Crystal & Space group & System & Functional & Remark & Result & observed \\
\hline
orthorhombic BeN2Si & - & (010) surface plane, atoms: as cut & band alignment in G0W0 (on r2SCAN's bands) & - & G0W0 ionization potential 7.86 eV; electron affinity χ at the G_0W_0 level 0.46 eV & - \\
Bi3O2Se3 & I4/mmm, #139 & (001) surface plane & band alignment in G0W0 (on r2SCAN's bands) & - & G0W0 ionization potential 5.75 eV; electron affinity χ at the G_0W_0 level 4.72 eV & - \\
As4CdGa4Se & R3m, #160 & (11-20) surface plane & G₀W₀@r2SCAN, with the vacuum from r2SCAN & - & G0W0 ionization potential 5.81 eV; electron affinity χ at the G_0W_0 level 4.64 eV & - \\
ZrPdSn & F-43m & (111) surface & band alignment in G0W0 (on r2SCAN's bands) & edges about 0.4 eV deeper on a face of like energy & G0W0 ionization potential 4.45 eV; one-shot GW electron affinity at the most stable facet 3.77 eV & - \\
α-Al2O3 & - & (0001) surface plane & band alignment in G0W0 (on r2SCAN's bands) & - & G0W0 ionization potential 8.68 eV; electron affinity χ at the G_0W_0 level -0.66 eV & Al2O3 (phase not stated): electron affinity 1.92 eV \\
BrCd2Sb3 & C2/c, #15 & (110) surface plane & band alignment in G0W0 (on r2SCAN's bands) & - & G0W0 ionization potential 5.56 eV; one-shot GW electron affinity at the most stable facet 4.12 eV & - \\
Bi3O2S3 & I4/mmm, #139 & (001) surface plane & band alignment in G0W0 (on r2SCAN's bands) & - & G0W0 ionization potential 5.41 eV; electron affinity χ at the G_0W_0 level 4.45 eV; height of the G0W0 conduction band minimum above the proton reduction level at pH 7 -0.42 eV; OER overpotential χ(O₂) supplied by the G₀W₀ valence band edge at pH 7 0.15 eV; limiting driving force for water splitting at pH 7 on the most stable surface (G0W0) -0.42 eV & - \\
Ga4HgSb4Te & R3m, #160 & (11-20) surface plane & band alignment in G0W0 (on r2SCAN's bands) & - & G0W0 ionization potential 5.20 eV; electron affinity χ at the G_0W_0 level 4.74 eV & - \\
inverse spinel In2MgO4 & P4122, #91 & (001) surface plane, atoms: as cut, against: water & band alignment in G0W0 (on r2SCAN's bands) & - & G0W0 ionization potential 7.10 eV; electron affinity χ at the G_0W_0 level 3.46 eV; height of the G0W0 conduction band minimum above the proton reduction level at pH 7 0.56 eV; OER overpotential χ(O₂) supplied by the G₀W₀ valence band edge at pH 7 1.85 eV; G0W0 min(HER margin, OER margin) at pH = 7 0.56 eV & - \\
La7O30Ta3W4 & R3, #146 & (11-20) surface plane, against: water & band alignment in G0W0 (on r2SCAN's bands) & - & G0W0 ionization potential 8.52 eV; electron affinity χ at the G_0W_0 level 3.26 eV; height of the G0W0 conduction band minimum above the proton reduction level at pH 7 0.77 eV; OER overpotential χ(O₂) supplied by the G₀W₀ valence band edge at pH 7 3.26 eV; limiting driving force for water splitting at pH 7 on the most stable surface (G0W0) 0.77 eV & - \\
Mg3Al14O24 & Cm & (001) surface & band alignment in G0W0 (on r2SCAN's bands) & - & G0W0 ionization potential 8.90 eV; one-shot GW electron affinity at the most stable facet 0.86 eV & - \\
orthorhombic Cd2O4Sn & - & (010) surface plane & band alignment in G0W0 (on r2SCAN's bands) & - & G0W0 ionization potential 7.30 eV; one-shot GW electron affinity at the most stable facet 5.09 eV & - \\
Ga2O7Si2 & P21/c, #14 & (100) surface plane & band alignment in G0W0 (on r2SCAN's bands) & - & G0W0 ionization potential 10.87 eV; one-shot GW electron affinity at the most stable facet 3.76 eV & - \\
zinc-blende GaP & F-43m & (110) surface & band alignment in G0W0 (on r2SCAN's bands) & - & G0W0 ionization potential 6.14 eV; electron affinity χ at the G_0W_0 level 3.75 eV & ionisation energy 6.01 eV ((110) face), electron affinity 3.45 eV (single crystal, (110) face, cleaved surface, approximate preliminary value, photoemission) \\
SbSe2 & C2/m & (001) surface & band alignment in G0W0 (on r2SCAN's bands) & - & G0W0 ionization potential 5.44 eV; one-shot GW electron affinity at the most stable facet 4.42 eV & - \\
Zn3P2S8 & P-4n2 & (111) surface, atoms: as cut & band alignment in G0W0 (on r2SCAN's bands) & - & G0W0 ionization potential 6.84 eV; electron affinity χ at the G_0W_0 level 2.79 eV & - \\
Ga7AlP8 & F-43m & (110) surface & band alignment in G0W0 (on r2SCAN's bands) & - & G0W0 ionization potential 6.22 eV; electron affinity χ at the G_0W_0 level 3.82 eV; height of the G0W0 conduction band minimum above the proton reduction level at pH 7 0.21 eV; OER overpotential χ(O₂) supplied by the G₀W₀ valence band edge at pH 7 0.96 eV; limiting driving force for water splitting at pH 7 on the most stable surface (G0W0) 0.21 eV & - \\
AsBO3Sr3 & P63/mmc, #194 & (11-24) surface plane & band alignment in G0W0 (on r2SCAN's bands) & - & G0W0 ionization potential 4.48 eV; electron affinity χ at the G_0W_0 level 1.03 eV & - \\
F6NaSb & Fm-3m, #225 & (100) surface plane & band alignment in G0W0 (on r2SCAN's bands) & - & G0W0 ionization potential 13.66 eV; one-shot GW electron affinity at the most stable facet 2.57 eV & - \\
AlAsO3 & Pnma & (101) surface & band alignment in G0W0 (on r2SCAN's bands) & - & G0W0 ionization potential 7.40 eV; one-shot GW electron affinity at the most stable facet 2.03 eV & - \\
O9Sc2Zr3 & C2/m, #12 & (110) surface plane & band alignment in G0W0 (on r2SCAN's bands) & the crystal distorts in a learned potential & G0W0 ionization potential 7.27 eV; electron affinity χ at the G_0W_0 level 3.19 eV; G0W0 hole injection barrier from rutile TiO2 -0.91 eV; G0W0 quasiparticle barrier height min(Φ_e, Φ_h) from TiO2 (rutile) -0.91 eV; ΔE_c relative to rutile TiO2 (G₀W₀, lowest-energy surface) 1.59 eV & - \\
M'-type O4TaY & - & (010) surface plane & band alignment in G0W0 (on r2SCAN's bands) & - & G0W0 ionization potential 9.07 eV; one-shot GW electron affinity at the most stable facet 2.79 eV & - \\
SbSe2Te & P1, #1 & (100) surface plane & band alignment in G0W0 (on r2SCAN's bands) & a learned potential puts a cut that couldn't be used 0.09 J/m² lower & G0W0 ionization potential 5.66 eV; one-shot GW electron affinity at the most stable facet 5.01 eV & - \\
CaNbO4 & P-1, #2 & (010) surface plane & band alignment in G0W0 (on r2SCAN's bands) & - & G0W0 ionization potential 5.84 eV; electron affinity χ at the G_0W_0 level 0.52 eV & - \\